DFT results

Calculations on VPd3 [P63/mmc] with r²SCAN yield a log moment slope with log volume of 1.82 and a hydrostatic bulk modulus of 184 GPa. Experimentally, VPd3 (I4/mmm) has a bulk modulus of 180.3 GPa (ultrasonic sound velocities at 10 MHz). With r²SCAN, we obtain for cubic WFe$_{4}$Pt [F$\bar{4}$3m, no. 216] a log moment slope with log volume of 1.17 and a hydrostatic bulk modulus of 206 GPa. Calculations on tetragonal LuCo$_{2}$Ge$_{2}$ [I4/mmm, no. 139] with r²SCAN yield a log moment slope with log volume of 11.6 and a hydrostatic bulk modulus of 117 GPa. With r²SCAN, we obtain for Lu2FeC4 [Ibam] a log moment slope with log volume of 2.51 and a hydrostatic bulk modulus of 160 GPa. Calculations on tetragonal GdScGeH [I4/mmm, no. 139] with r²SCAN yield a log moment slope with log volume of 0.03 and a hydrostatic bulk modulus of 77.4 GPa. With r²SCAN, we obtain for trigonal Ti$_{3}$TaSn$_{2}$ [P$\bar{3}$m1, no. 164] a log moment slope with log volume of 7.24 and a hydrostatic bulk modulus of 128 GPa. Calculations on rhombohedral Y$_{2}$ZrNi$_{9}$ [R$\bar{3}$m, no. 166] with r²SCAN yield a log moment slope with log volume of 4.69 and a hydrostatic bulk modulus of 155 GPa. With r²SCAN, we obtain for Ti4Co5Ni [P4/mmm] a log moment slope with log volume of 1.63 and a hydrostatic bulk modulus of 165 GPa.